Simulation summary

Ta [Im-3m] (at 4 GPa) was studied in PBEsol, where its volume equals 17.4 Å³/atom. Measurements on Ta (Im-3m) at ambient pressure find a volume of 18.06 Å³/atom (diffraction).

Within MACE-MPA-0 (machine-learned potential), CuAu-ordered GaAlAs2 [P-4m2] (+3% uniaxial strain along [100]) is found to have a volume of 23.9 Å³/atom.

Within PBE+D3(BJ), GaB7N4P4 [Pmm2] is found to have a volume of 12.4 Å³/atom.

Zr4CN3 [Pm-3m] (-2.4% biaxial strain in the (001) plane) was studied in PBEsol, where its volume equals 11.6 Å³/atom.

BaZrNi8Sn2 [Cmmm] was studied in MACE-MPA-0 (machine-learned potential), where its volume equals 15.8 Å³/atom.

Within CHGNet 0.3.0 (machine-learned potential), MgHgF4 [Cmmm] is found to have a volume of 14.5 Å³/atom.

orthorhombic ZrSi₂O₆ [C222, no. 21] (+3% equibiaxial strain in (010)) was studied in rigid-ion Morse (force field), where its volume equals 18.0 Å³/atom.

Within PBEsol, monoclinic iridium platinum nickel silicide IrPt₂NiSi₄ [Pm, no. 6] is found to have a volume of 14.0 Å³/atom.